First-principles data

- Hf5Hg3C4 [P-3m1]: r²SCAN+rVV10 formation enthalpy -0.81 eV/atom
- LiCu [Pm-3m]: r²SCAN+rVV10 formation enthalpy 0.12 eV/atom
- Ba2AuO2I [C2/m]: r²SCAN+rVV10 formation enthalpy -2.06 eV/atom
- ZrCuGe2 [P4/nmm]: DFT-r2SCAN formation enthalpy -0.51 eV/atom
- CaUO4 [R-3m]: DFT-r2SCAN formation enthalpy -3.48 eV/atom; vs expt.: formation enthalpy = -478.4 kcal/mol (298 K)
- LaTh3N5 [R3m]: DFT-r2SCAN formation enthalpy -1.77 eV/atom
- YSc4CO4 [I4/m]: DFT-r2SCAN formation enthalpy -2.73 eV/atom
- PbCdF4 [P2/c]: DFT-r2SCAN formation enthalpy -2.51 eV/atom
- LuPt [Pm-3m]: r²SCAN+rVV10 formation enthalpy -1.33 eV/atom; vs expt.: LuPt (Pnma): formation enthalpy = -236.8 kJ/mol (298 K, high temperature calorimetry)
- Tl2WO4 [P-3m1]: r²SCAN+rVV10 formation enthalpy -1.75 eV/atom; vs expt.: Tl2WO4 (phase not stated): formation enthalpy = -1.716 eV/atom (298 K)
- Cd3Zn2Cl10 [R-3m]: r²SCAN+rVV10 formation enthalpy -1.31 eV/atom
- rhombohedral lead scandium tantalum oxide: DFT-r2SCAN formation enthalpy -2.60 eV/atom
- YPb2 [Cmcm]: DFT-PBE formation enthalpy -0.40 eV/atom; vs expt.: YPb2 (phase not stated): formation enthalpy = -111.7 kJ/mol (direct isoperibol calorimetry)
- CsThAu4 [P6/mmm]: r²SCAN+rVV10 formation enthalpy -0.52 eV/atom
- K3Cu3Se2S [Cmcm]: r²SCAN+rVV10 formation enthalpy -0.80 eV/atom
- alpha-thorium disilicide, spin-restricted: r²SCAN+rVV10 formation enthalpy -0.63 eV/atom; vs expt.: ThSi2 (I41/amd): formation enthalpy = -167 kJ/mol (give or take 0.021, by direct synthesis calorimetry)
- NaHf3P4 [R-3m]: DFT-r2SCAN formation enthalpy -1.19 eV/atom
- KBi2CuS4 [P2/m]: DFT-r2SCAN formation enthalpy -0.62 eV/atom
- Pa9Sc [P4/nmm]: DFT-PBEsol formation enthalpy 0.04 eV/atom
- Au2InGa2Sn [R3m]: r²SCAN+rVV10 formation enthalpy -0.16 eV/atom
- RbAcMo2O8 [I4/m]: DFT-r2SCAN formation enthalpy -2.63 eV/atom
- K3Bi7Se12 [P-3]: r²SCAN+rVV10 formation enthalpy -0.60 eV/atom
- RbScO2 [R-3m]: DFT-r2SCAN formation enthalpy -2.93 eV/atom
- Li2Ce4N4Se3 [R-3m]: r²SCAN+rVV10 formation enthalpy -1.80 eV/atom
- IrB [Cmcm]: DFT-r2SCAN formation enthalpy -0.09 eV/atom
- ThVN3 [R3c]: DFT-r2SCAN formation enthalpy -1.49 eV/atom
- gold [Im-3m], spin-restricted: DFT-r2SCAN formation enthalpy 0.02 eV/atom
- GdCoGa5 [P4/mmm]: DFT-r2SCAN formation enthalpy -0.44 eV/atom
- iron disilicide [Cmcm]: DFT-r2SCAN formation enthalpy -0.11 eV/atom; vs expt.: FeSi2 (β-lebeauite, Cmce): formation enthalpy = -19.4 kcal/mol (298 K)
- Ru2ZrSn [Fm-3m]: DFT-r2SCAN formation enthalpy -0.66 eV/atom
- Th3S2 [I4/mmm]: DFT-PBE formation enthalpy -1.38 eV/atom
- LiUN2 [I41/amd]: DFT-r2SCAN formation enthalpy -1.43 eV/atom